* tetragonal HfNbO₈Zr₂ (space group I4̄2m, tetragonal): PBE volume per atom 11.4 Å³ per atom
* trigonal Co₂MnPb₂Ru (space group P3̄m1, trigonal): PBE volume per atom 15.9 Å³ per atom
* trigonal SSeZn₂ (space group P3m1, trigonal): RPBE volume per atom 22.7 Å³ per atom
* trigonal BaGaGeH (space group P3m1, trigonal), +4.5% biaxial strain in the (11-20) plane: PET-OMat-S (machine-learned potential) volume per atom 23.3 Å³ per atom
* trigonal Al₂C₆Ta₇Ti (space group P3m1, trigonal), -1.5% biaxial strain in the (0001) plane: r2SCAN volume per atom 12.5 Å³ per atom
* cubic CaO₃Ti (space group Pm3̄m, cubic): r2SCAN volume per atom 11.4 Å³ per atom [expt.: CaO3Ti (Pnma): volume = 11.18 Å³/atom (298 K, diffraction)]
* hexagonal N₂NbTa (space group P6̄m2, hexagonal): PBE volume per atom 10.7 Å³ per atom
* tetragonal BaGe₄ (space group I4/mmm, tetragonal): PBE volume per atom 25.7 Å³ per atom
* monoclinic GaIn₂P₃ (space group Cc, monoclinic): PBE volume per atom 24.4 Å³ per atom
* monoclinic MgN₄Si₂Zn (space group P2₁, monoclinic): PBEsol volume per atom 10.5 Å³ per atom
* monoclinic AgCs₄LiO₈V₂ (space group Cm, monoclinic), -1.5% uniaxial strain along [100]: PBEsol volume per atom 19.2 Å³ per atom
* tetragonal Cd₄O₄PY (space group P4/mmm, tetragonal), +0.8% biaxial strain in the (001) plane: r2SCAN volume per atom 16.6 Å³ per atom
* tetragonal Se₃W (space group P4/ncc, tetragonal), -0.5% biaxial strain in the (001) plane: r2SCAN+D3(BJ) volume per atom 28.4 Å³ per atom
* A15 Mo3Os (space group Pm-3n), -1.2% biaxial strain in the (001) plane: PET-OMat-S (machine-learned potential) volume per atom 15.3 Å³ per atom [expt.: unstrained Mo3Os (Pm-3n): volume = 15.33 Å³/atom (diffraction)]
* trigonal Ag₂BrCl (space group P3m1, trigonal): PET-OMat-S (machine-learned potential) volume per atom 29.5 Å³ per atom
* tetragonal BaO₃Ti, +1.2% biaxial strain in the (110) plane: PBE volume per atom 13.6 Å³ per atom [expt.: unstrained BaO3Ti (P4mm): volume = 12.86 Å³/atom (diffraction)]